Compound & Symmetry & Case & experiment & Method & Remark & Result \\
\hline
Cs2LiBiCl6 & P4/mmm & - & - & PBEsol & - & cell parameter a 5.331 Å; lattice parameter c 10.85 Å; density 3.740 g/cc; mean distance to the closest neighbouring atom 2.808 Å \\
cubic ScBiH$_{6}$ & Fm$\bar{3}$m, No. 225 & - & - & PBEsol & - & electron effective mass m* 1.38 m₀ \\
tetragonal In$_{6}$AsSb$_{5}$ & P$\bar{4}$m2, No. 115 & - & - & PBE & - & V/N 35.3 A^3/atom \\
trigonal In$_{6}$PAs$_{5}$ & P3m1, No. 156 & - & - & LDA & - & bulk modulus B$_{0}$ 61 GPa \\
tetragonal TaAs & I4$_{1}$md, No. 109 & (001) in-plane biaxial strain of -2.25% & - & PBE & doubtful & strain energy 17.57 meV/atom \\
tetragonal MgCaNH & I$\bar{4}$m2, No. 119 & - & - & PBE+rVV10L & - & computed lowest direct bandgap 1.839 eV \\
orthorhombic AuKO$_{2}$ & Cmcm, No. 63 & uniaxially strained by +2% along [001] & - & PBE & - & longest K–neighbour distance in the first coordination sphere 2.930 Å; average lateral strain -0.550 % \\
CsSnF3 & Pm-3m & - & - & SCAN & - & computed band-gap energy 1.72 eV \\
Pd & Fm-3m & - & volume = 14.71 Å³/atom (diffraction) & PBEsol & - & V/N 14.6 A^3/atom \\
trigonal Ge$_{3}$Br$_{2}$I$_{4}$ & P$\bar{3}$m1, No. 164 & (0001) in-plane biaxial strain of -2% & - & LDA & - & strain energy 4.453 meV/atom; average in-plane stress (tensile positive) -1.139 GPa \\
hexagonal SnCu$_{3}$ & P6$_{3}$/mmc, No. 194 & - & SnCu3 (Cmcm): volume = 14.29 Å³/atom (293 K, diffraction) & r2SCAN+D3(BJ) & - & V/N 13.7 A^3/atom \\
Ruddlesden-Popper ZrSr$_{2}$O$_{4}$ & I4/mmm, No. 139 & under uniaxial strain of +1% in the [110] direction, other dimensions fixed & - & r²SCAN & - & mean distance to the closest neighbouring atom 2.177 Å; shortest center-to-vertex distance in the Sr coordination polyhedron 2.405 Å; longest Sr–neighbour distance in the first coordination sphere 2.405 Å \\
B2 RuZr & Pm$\bar{3}$m, No. 221 & (001) in-plane biaxial strain of +2.4% & - & LDA & without LO-TO splitting & maximum zone-center phonon frequency (no LO-TO splitting) 179 1/cm \\
trigonal Al$_{2}$GaSb$_{3}$ & P3m1, No. 156 & - & - & revPBE+D3(BJ) & - & electron effective mass m* 0.07 m₀ \\
orthorhombic Pd$_{5}$Fe$_{3}$ & Pmm2, No. 25 & - & - & MACE-MPA-0 (machine-learned potential) & - & E$_{f}$ -0.06 eV atom⁻¹ \\
MoNb₂CN₂ & P3m1 & - & - & LDA & - & V/N 10.5 A^3/atom \\
wurtzite SiC & - & starting prototype: wurtzite & - & MEAM (force field) & - & relative total energy (Cm phase taken as zero) -156.0 meV/atom \\
Hf4S2Se3Te3 & P3m1 & - & - & PET-OMat-S (machine-learned potential) & doubtful: it includes the strain energy of another functional's geometry & E$_{f}$ -1.03 eV atom⁻¹ \\
α-Sn & Fd$\bar{3}$m, No. 227 & - & - & PBE+SOC & doubtful & D(E) averaged from about 0.2 eV below to about 0.2 eV above E$_{F}$ 0.067 states/eV per atom \\
δ3-MoN & - & (0001) in-plane biaxial strain of +2.4%, no out-of-plane cell relaxation & - & PBE & - & D(E) averaged from about 0.4 eV below to about 0.4 eV above E$_{F}$ 0.404 states/eV per atom; average in-plane stress (tensile positive) 15.02 GPa \\
cubic KCs$_{2}$SbI$_{6}$ & Fm$\bar{3}$m, No. 225 & - & - & PBEsol & - & V/N 49.0 A^3/atom \\
trigonal CuNiCo & P3m1, No. 156 & - & - & PBEsol & - & E$_{f}$ 0.06 eV atom⁻¹ \\
Ge2SiN4 & Imma & -1% biaxial strain in the (001) plane & - & PBE & - & V/N 9.5 A^3/atom \\
Si & I4/mmm & started as I4/mmm & Si (Fd-3m): density = 2.3 g/cm³ (bulk) & PBE & - & density 3.199 g/cc; mean distance to the closest neighbouring atom 2.650 Å; cell parameter a 3.317 Å; lattice parameter c 2.650 Å; minimum distance from Si to any other atom 2.650 Å \\
Cu8O3S & P-42m & +2% uniaxial strain along [110], other dimensions held & - & PBEsol & - & mean distance to the closest neighbouring atom 1.868 Å; shortest center-to-vertex distance in the Cu coordination polyhedron 1.841 Å; longest Cu–neighbour distance in the first coordination sphere 1.853 Å \\
NbSe2 & - & sheet, +2.4% biaxial strain in its plane & - & PBEsol & without LO-TO splitting & maximum zone-center phonon frequency (no LO-TO splitting) 274 1/cm \\
wurtzite ZnS & P63mc & +2.4% uniaxial strain along [11-20] & - & LDA & - & strain energy 2.930 meV/atom; uniaxial stress (+ tensile, − compressive) 2.060 GPa \\
ZB InP & - & - & shear modulus = 34.3 GPa (isotropic average of measured elastic constants), Young's modulus = 89 GPa, C11 = 102.2 GPa (zinc blende, 300 K), C12 = 56.1 GPa (zincblende, 300 K), C44 = 45.6 GPa (298 K) & RPBE & - & Hill shear modulus 30.63 GPa; isotropic Young's modulus in the Voigt–Reuss–Hill (VRH) scheme 77.33 GPa; C11 81.49 GPa; C12 40.60 GPa; C44 40.16 GPa \\
monoclinic WP$_{2}$ & C2/m, No. 12 & uniaxially strained by +1% along [001] & WP2 (alpha, monoclinic OsGe2-type, C2/m): a = 8.49, b = 3.162, c = 7.456 Å (single crystal, single-crystal X-ray diffraction, on the paper's own axes); unstrained WP2 (α, C2/m): density = 9.3 g/cm³ & PBEsol & - & cell parameter a 8.462 Å; b-axis length 3.143 Å; lattice parameter c 7.526 Å; density 9.370 g/cc; mean distance to the closest neighbouring atom 2.384 Å; shortest center-to-vertex distance in the P coordination polyhedron 2.191 Å \\
trigonal ordered Hg$_{0.5}$Cd$_{0.5}$Se & P3m1, No. 156 & under an applied pressure of 4 GPa & - & PBEsol+D3(BJ) & without LO-TO splitting & maximum zone-center phonon frequency (no LO-TO splitting) 213 1/cm \\
Ga2Al3P5 & C2 & - & - & PBEsol & without LO-TO splitting & maximum zone-center phonon frequency (no LO-TO splitting) 439 1/cm \\
rhombohedral Hf$_{2}$SrBaO$_{6}$ & R3m, No. 160 & - & - & SCAN & - & computed band-gap energy 4.22 eV \\